Calculated properties

formula	symmetry	system	method	remark	result	measured
CdCuSi2P4	I-4	-	DFT-PBEsol	-	polycrystalline longitudinal sound velocity 5.763 km/s; isotropic aggregate VS 2.675 km/s; Debye temperature from elastic constants 335.3 K	-
monoclinic Zr₄InN	P2/m	neutral Zr vacancy (V_Zr) (site 3 of 5), supercell of 24 atoms	DFT (r2SCAN)	doubtful: the average over energy may be far from the value at the Fermi level itself, and can even change the other way	density of electronic states g(E) within roughly 0.4 eV on either side of the Fermi level 0.696 states/eV per atom	-
LaTaO4	Cmc21	Gd substituting for Ta, 1 in 4	DFT (r2SCAN)	-	computed widest gap in the density of states around EF 3.824 eV; computed energy of the lowest unoccupied state relative to the highest occupied state 3.824 eV	-
MgCdZnSe3	P3m1	-	HISS	-	electron effective mass m* 0.15 m0	-
tetragonal MnAgIn₂S₄	I4̄2m	-	MACE-MPA-0 (machine-learned potential)	-	volume per atom 25.0 Å³/atom	-
cubic LuAlF₆	Fm3̄m	-	PBEsol+D3(BJ)	doubtful	harmonic average of the effective mass of holes over crystal directions 4.259 m0	-
paolovite (Pd₂Sn)	-	Bi replacing Sn (Bi_Sn), 1 in every 8 substituted	MS-B86bl	doubtful: it includes the strain energy of another functional's geometry	ΔE_sub 1.30 eV	-
monoclinic ordered Hf₀.₅Ti₀.₅S₂	C2/m	nanosheet, 4L	r²SCAN+rVV10	-	computed direct band gap 0.614 eV	-
tetragonal Mg₂Au₂Ag	P4/mbm	-	HISS	-	density of electronic states g(E) within roughly 0.2 eV on either side of the Fermi level 0.268 states/eV per atom	-
Zr₅In₃	-	slab model of the (110) surface, t_film ≈ 8 Å, surface ∥ parent {101}_tet, Sn replacing the outermost In	hybrid DFT (HSE06)	-	WF 4.06 eV	-
orthorhombic Ti₅VGa₆	Immm	(001) facet, d_slab = 11.7 Å	r²SCAN+D3(BJ)-ATM	-	WF 4.07 eV	-
Ti2Ni	Fd-3m	In substituting for Ti (6-fold site), 1 in 16	hybrid DFT (HSE06)	-	ΔE_sub 0.74 eV	-
Ti2WCo3Ge3	Amm2	(010) surface, 20.9 Å film	MACE-MPA-0 (machine-learned potential)	-	surface formation energy 2.26 J/m²	-
triclinic Au₁₃Cu₂	P1̄	(100) facet, d_slab = 9.9 Å	WC	doubtful: it includes the strain energy of another functional's geometry	surface formation energy 1.47 J/m²	-
orthorhombic BiInO₃ (bismuth indate)	Pna2₁	(010) facet, d_slab = 5.6 Å	hybrid DFT (HSE06)	-	computed direct band gap 4.045 eV	-
monoclinic Tl₂Te₃ (dithallium tritelluride)	C2/c	(010) facet, d_slab = 12.9 Å	DFT-PBEsol	-	computed VBM–CBM gap 0.52 eV	bulk Tl2Te3 (C2/c): band gap 0.7 eV (single crystal, conductivity and Hall effect)